We ran LDA on Cu2InGaTe4 [I-42m] ((001) in-plane biaxial strain of +1.5%) and found that its V/N is 28 Å³/atom.
We ran HISS+SOC on α-Ta (ε_[111] = -1.2%, uniaxial) and found that its computed E_gap is 0.0 eV. When unstrained Ta (Im-3m) is measured, the band gap is 0 eV (a metal, no gap).
We ran HSE06 on Lu2Mn3Fe [R-3m] and found that its computed E_gap is 0.0 eV.
When Cs5HF4 [C2/m] is calculated with r²SCAN, the ε(0) is 9.